{"compound": "triclinic MgAl2H8", "space_group": "P1, No. 1", "method": "PBEsol, harmonic", "softest optical mode frequency at q = 0 in GGA-PBEsol (negative if unstable) [cm^-1]": 141, "PBEsol wavenumber of the highest mode at q = 0 with no LO-TO correction [cm^-1]": 1719, "PBEsol frequency of the softest cell-doubling mode (negative values denote imaginary modes) [cm^-1]": 46, "maximum lattice vibrational frequency at the PBEsol level [cm^-1]": 1747, "PBEsol mean phonon frequency ⟨ω⟩ [cm^-1]": 833, "ω_upper/ω_lower for the first phonon band gap (PBEsol, 1 if none)": 1.08}
{"compound": "LiMnO2", "space_group": "Pmmn", "method": "PBEsol, harmonic", "softest optical mode frequency at q = 0 in GGA-PBEsol (negative if unstable) [cm^-1]": 110, "PBEsol wavenumber of the highest mode at q = 0 with no LO-TO correction [cm^-1]": 645, "PBEsol frequency of the softest cell-doubling mode (negative values denote imaginary modes) [cm^-1]": 86, "most negative phonon frequency (PBEsol, 0 if no imaginary modes) [cm^-1]": 0, "maximum lattice vibrational frequency at the PBEsol level [cm^-1]": 717, "PBEsol mean phonon frequency ⟨ω⟩ [cm^-1]": 349, "observed": "highest zone-centre phonon = 657 cm⁻¹ (powder, Raman)"}
{"compound": "trigonal BaPb2F6", "space_group": "P-3m1, No. 164", "method": "PBEsol, harmonic", "softest optical mode frequency at q = 0 in GGA-PBEsol (negative if unstable) [cm^-1]": 40, "PBEsol wavenumber of the highest mode at q = 0 with no LO-TO correction [cm^-1]": 311, "PBEsol frequency of the softest cell-doubling mode (negative values denote imaginary modes) [cm^-1]": 26, "most negative phonon frequency (PBEsol, 0 if no imaginary modes) [cm^-1]": 0, "maximum lattice vibrational frequency at the PBEsol level [cm^-1]": 330, "PBEsol mean phonon frequency ⟨ω⟩ [cm^-1]": 160}
{"compound": "beta-V2O5", "space_group": "P21/m, No. 11", "method": "PBEsol, harmonic", "softest optical mode frequency at q = 0 in GGA-PBEsol (negative if unstable) [cm^-1]": 78, "PBEsol wavenumber of the highest mode at q = 0 with no LO-TO correction [cm^-1]": 1084, "PBEsol frequency of the softest cell-doubling mode (negative values denote imaginary modes) [cm^-1]": 16, "maximum lattice vibrational frequency at the PBEsol level [cm^-1]": 1098, "observed": "highest zone-centre phonon = 1017 cm⁻¹ (powder, Raman spectroscopy)"}
{"compound": "SrB2O4", "space_group": "C2", "method": "PBEsol, harmonic", "softest optical mode frequency at q = 0 in GGA-PBEsol (negative if unstable) [cm^-1]": 108, "PBEsol wavenumber of the highest mode at q = 0 with no LO-TO correction [cm^-1]": 1459, "PBEsol frequency of the softest cell-doubling mode (negative values denote imaginary modes) [cm^-1]": 49, "maximum lattice vibrational frequency at the PBEsol level [cm^-1]": 1559, "PBEsol mean phonon frequency ⟨ω⟩ [cm^-1]": 561, "ω_upper/ω_lower for the first phonon band gap (PBEsol, 1 if none)": 1.05}
{"compound": "ZrSiP2N6", "space_group": "C2/c", "method": "PBEsol, harmonic", "softest optical mode frequency at q = 0 in GGA-PBEsol (negative if unstable) [cm^-1]": 140, "PBEsol wavenumber of the highest mode at q = 0 with no LO-TO correction [cm^-1]": 1098, "PBEsol frequency of the softest cell-doubling mode (negative values denote imaginary modes) [cm^-1]": 124, "most negative phonon frequency (PBEsol, 0 if no imaginary modes) [cm^-1]": 0, "maximum lattice vibrational frequency at the PBEsol level [cm^-1]": 1167, "PBEsol mean phonon frequency ⟨ω⟩ [cm^-1]": 564}
{"compound": "rhombohedral CoAl3O6", "space_group": "R3, No. 146", "method": "PBEsol, harmonic", "softest optical mode frequency at q = 0 in GGA-PBEsol (negative if unstable) [cm^-1]": 209, "PBEsol wavenumber of the highest mode at q = 0 with no LO-TO correction [cm^-1]": 773, "PBEsol frequency of the softest cell-doubling mode (negative values denote imaginary modes) [cm^-1]": 102, "most negative phonon frequency (PBEsol, 0 if no imaginary modes) [cm^-1]": 0, "maximum lattice vibrational frequency at the PBEsol level [cm^-1]": 814, "PBEsol mean phonon frequency ⟨ω⟩ [cm^-1]": 478}
{"compound": "tetragonal HoAg2Si2", "space_group": "I4/mmm, No. 139", "method": "PBEsol, harmonic", "softest optical mode frequency at q = 0 in GGA-PBEsol (negative if unstable) [cm^-1]": 93, "PBEsol wavenumber of the highest mode at q = 0 with no LO-TO correction [cm^-1]": 496, "PBEsol frequency of the softest cell-doubling mode (negative values denote imaginary modes) [cm^-1]": 64, "most negative phonon frequency (PBEsol, 0 if no imaginary modes) [cm^-1]": 0, "maximum lattice vibrational frequency at the PBEsol level [cm^-1]": 496, "PBEsol mean phonon frequency ⟨ω⟩ [cm^-1]": 182}
{"compound": "orthorhombic Li3AgO2", "space_group": "Ibam, No. 72", "system": "element: Ag", "method": "PBEsol, harmonic", "softest optical mode frequency at q = 0 in GGA-PBEsol (negative if unstable) [cm^-1]": -142, "PBEsol wavenumber of the highest mode at q = 0 with no LO-TO correction [cm^-1]": 581, "PBEsol frequency of the softest cell-doubling mode (negative values denote imaginary modes) [cm^-1]": -139, "most negative phonon frequency (PBEsol, 0 if no imaginary modes) [cm^-1]": -142, "maximum lattice vibrational frequency at the PBEsol level [cm^-1]": 678}
{"compound": "double perovskite Ba2MgMoO6", "method": "PBEsol, harmonic", "softest optical mode frequency at q = 0 in GGA-PBEsol (negative if unstable) [cm^-1]": 116, "PBEsol wavenumber of the highest mode at q = 0 with no LO-TO correction [cm^-1]": 776, "PBEsol frequency of the softest cell-doubling mode (negative values denote imaginary modes) [cm^-1]": 83, "most negative phonon frequency (PBEsol, 0 if no imaginary modes) [cm^-1]": 0, "maximum lattice vibrational frequency at the PBEsol level [cm^-1]": 776, "PBEsol mean phonon frequency ⟨ω⟩ [cm^-1]": 317, "observed": "highest zone-centre phonon = 779 cm⁻¹ (powder, Raman)"}
{"compound": "KAgSe", "space_group": "P63/mmc", "system": "element: K", "method": "PBEsol, harmonic", "softest optical mode frequency at q = 0 in GGA-PBEsol (negative if unstable) [cm^-1]": 43, "PBEsol wavenumber of the highest mode at q = 0 with no LO-TO correction [cm^-1]": 160, "PBEsol frequency of the softest cell-doubling mode (negative values denote imaginary modes) [cm^-1]": 29, "most negative phonon frequency (PBEsol, 0 if no imaginary modes) [cm^-1]": 0, "maximum lattice vibrational frequency at the PBEsol level [cm^-1]": 198, "PBEsol mean phonon frequency ⟨ω⟩ [cm^-1]": 105}
{"compound": "orthorhombic LiTlO2", "space_group": "Pmc21, No. 26", "method": "PBEsol, harmonic", "softest optical mode frequency at q = 0 in GGA-PBEsol (negative if unstable) [cm^-1]": 35, "PBEsol wavenumber of the highest mode at q = 0 with no LO-TO correction [cm^-1]": 490, "PBEsol frequency of the softest cell-doubling mode (negative values denote imaginary modes) [cm^-1]": 22, "most negative phonon frequency (PBEsol, 0 if no imaginary modes) [cm^-1]": 0, "maximum lattice vibrational frequency at the PBEsol level [cm^-1]": 559, "PBEsol mean phonon frequency ⟨ω⟩ [cm^-1]": 308}
{"compound": "cubic CaZn2", "space_group": "Fd-3m, No. 227", "method": "PBEsol, harmonic", "softest optical mode frequency at q = 0 in GGA-PBEsol (negative if unstable) [cm^-1]": 110, "PBEsol wavenumber of the highest mode at q = 0 with no LO-TO correction [cm^-1]": 200, "PBEsol frequency of the softest cell-doubling mode (negative values denote imaginary modes) [cm^-1]": 77, "most negative phonon frequency (PBEsol, 0 if no imaginary modes) [cm^-1]": 0, "maximum lattice vibrational frequency at the PBEsol level [cm^-1]": 211, "PBEsol mean phonon frequency ⟨ω⟩ [cm^-1]": 129}
{"compound": "RuRh3Ga4", "space_group": "Im-3m", "method": "PBEsol, harmonic", "softest optical mode frequency at q = 0 in GGA-PBEsol (negative if unstable) [cm^-1]": 107, "PBEsol wavenumber of the highest mode at q = 0 with no LO-TO correction [cm^-1]": 262, "PBEsol frequency of the softest cell-doubling mode (negative values denote imaginary modes) [cm^-1]": 89, "most negative phonon frequency (PBEsol, 0 if no imaginary modes) [cm^-1]": 0, "maximum lattice vibrational frequency at the PBEsol level [cm^-1]": 262, "PBEsol mean phonon frequency ⟨ω⟩ [cm^-1]": 170}
{"compound": "monoclinic Bi2ZnTiO6", "space_group": "Cm, No. 8", "method": "PBEsol, harmonic", "softest optical mode frequency at q = 0 in GGA-PBEsol (negative if unstable) [cm^-1]": 59, "PBEsol wavenumber of the highest mode at q = 0 with no LO-TO correction [cm^-1]": 721, "PBEsol frequency of the softest cell-doubling mode (negative values denote imaginary modes) [cm^-1]": -30, "most negative phonon frequency (PBEsol, 0 if no imaginary modes) [cm^-1]": -30, "maximum lattice vibrational frequency at the PBEsol level [cm^-1]": 805}
{"compound": "Na3Al(BO3)2", "space_group": "P-3m1", "method": "PBEsol, harmonic", "softest optical mode frequency at q = 0 in GGA-PBEsol (negative if unstable) [cm^-1]": -129, "PBEsol wavenumber of the highest mode at q = 0 with no LO-TO correction [cm^-1]": 1263, "PBEsol frequency of the softest cell-doubling mode (negative values denote imaginary modes) [cm^-1]": -125, "most negative phonon frequency (PBEsol, 0 if no imaginary modes) [cm^-1]": -129, "maximum lattice vibrational frequency at the PBEsol level [cm^-1]": 1405}